At the PET-MAD-S 1.6 (machine-learned potential) level, intermetallic Nb₈V (space group I4/mmm, no. 139) shows a formation energy from the elements of 0.01 eV/atom. At the rVV10 level, C₈H₂Cl₄O₄ (space group C2/m, no. 12) (on the lattice of C8H2Br4O4) (remark: without LO-TO splitting) shows an ω_max(Γ) of 2862 1/cm. At the HSE03 level, intermetallic Sc₄Ag₂ZnAl (space group R3̄m, no. 166) shows an electronic density of states near the Fermi level (within about 0.2 eV) of 0.582 states/eV per atom, a Poisson's ratio (Hill) of 0.309, a speed of sound (longitudinal, polycrystalline) of 5.019 km/s, a transverse sound velocity v_t of the polycrystalline aggregate of 2.637 km/s and a Θ_D (elastic) of 323.9 K. According to revPBE0, strontium lithium sulfide (SrLi₂S₂) (space group I4₁/amd, no. 141) has a theoretical electronic band gap of 4.80 eV. At the HSE06 hybrid DFT level, uranium platinum boride (UPt₄B) (space group P6/mmm, no. 191) shows a total magnetic moment per atom of 0.35 μB per atom. According to HSE06 hybrid DFT, Co3Sn4 (space group R-3m) has an electronic density of states near the Fermi level (within about 0.2 eV) of 0.223 states/eV per atom, a spin polarization near the Fermi level of 18.55 % and a maximum site-projected spin moment of 1.732 Bohr magnetons. According to rev-vdW-DF2, S3 Se3 Ti2 V1 (space group Cm, no. 8) has a density ρ of 4.503 g/cc, an average nearest-neighbor distance of 2.442 Å, a cell length a of 15.37 Å, a b of 3.354 Å, a lattice constant c of 7.232 Å and a ∠(a, c) of the conventional cell of 108.4 deg. According to r2SCAN meta-GGA, Cr1 P2 Se6 (space group R3, no. 146) (remark: doubtful: it includes the strain energy of another functional's geometry) has a formation energy from the elements of -0.28 eV/atom. At the HSE06+D3 level, B1 S1 Se1 (space group P1̄, no. 2) shows a theoretical minimum direct energy gap of 3.155 eV, a Voigt–Reuss–Hill shear modulus of 6.16 GPa, an E_VRH of 15.32 GPa and a Poisson's ratio (Hill) of 0.244. At the HSE06 hybrid DFT level, barium gadolinium iron oxide (BaGdFe₄O₇) (space group I4̄, no. 82) shows a total magnetic moment per atom of 1.85 μB per atom. At the r2SCAN meta-GGA level, gallium bismuthide (space group I4/m, no. 87) shows a V/N of 26.1 Å³/atom. According to HISS+SOC, bcc niobium metal (+1.6% biaxial strain in the (110) plane) has a theoretical electronic band gap of 0.00 eV. Experiment gives unstrained Nb (Im-3m) a band gap of 0 eV (a metal, no gap). At the r2SCAN meta-GGA level, titanium telluride (Ti₅Te₄) (space group I4/m, no. 87) (+0.8% biaxial strain in the (100) plane) shows an electronic density of states near the Fermi level (within about 0.2 eV) of 0.733 states/eV per atom, a ΔE vs. the undeformed cell of 0.463 meV per atom and an average in-plane normal stress (+ tensile, − compressive) of 0.626 GPa. At the DFT (PBEsol) level, Ge1 Mg2 Si1 Sr2 (space group Pmc2₁, no. 26) shows a reflectivity at 589 nm of 57.77 %, an optical constant k at λ = 589 nm of 3.588, a refractive index n (λ = 193 nm) of 0.720 and an optical constant k at λ = 193 nm of 1.728. According to HSE06 hybrid DFT, radium mercury phosphide (RaHg₂P₂) (space group P3̄m1, no. 164) has an electronic density of states near the Fermi level (within about 0.2 eV) of 0.036 states/eV per atom. At the DFT (PBEsol) level, nickel iron selenide (NiFe₂Se₄) (space group C2/m, no. 12) (-1.5% biaxial strain in the (001) plane) shows a theoretical electronic band gap of 0.00 eV. According to DFT (PBEsol), intermetallic ScZr₅ (space group Cm, no. 8) has a formation energy from the elements of -0.02 eV/atom. At the PET-OMat-S (machine-learned potential) level, L10 CoPt (space group P4/mmm, no. 123) (+1% uniaxial strain along [001]) shows a V/N of 13.5 Å³/atom. When unstrained CoPt (P4/mmm) is measured, the volume is 13.34 Å³/atom (diffraction). According to HSE12s, Mn1 Se4 Si1 (space group C2/m, no. 12) (+0.5% biaxial strain in the (100) plane) has a theoretical electronic band gap of 0.00 eV. At the DFT (PBEsol) level, MgBi2O4 (space group C2/m) (at 3 GPa) shows a m_h* (harmonic average over directions) of 0.851 mₑ. According to r2SCAN meta-GGA, As2 B2 In3 Sb3 (space group R3m, no. 160) has a density ρ of 5.572 g/cc, an average nearest-neighbor distance of 2.469 Å, a cell length a of 4.155 Å, a lattice constant c of 52.69 Å and an average B-site bond length (4 nearest neighbors) of 2.414 Å. At the HSE06 hybrid DFT level, Ga5Al2Sb7 (space group I-4m2) (+2.4% uniaxial strain along [001]) shows a V/N of 29.3 Å³/atom. At the MACE-MPA-0 (machine-learned potential) level, Al4 As1 Ga3 P6 (space group R3m, no. 160) (+3.6% biaxial strain in the (0001) plane) shows a ΔE vs. the undeformed cell of 29.80 meV per atom and an average in-plane normal stress (+ tensile, − compressive) of 5.962 GPa. According to vdW-DF2, strontium palladium selenide (SrPdSe) (space group I4₁md, no. 109) (on the lattice of SrPdTe) has a theoretical electronic band gap of 0.00 eV.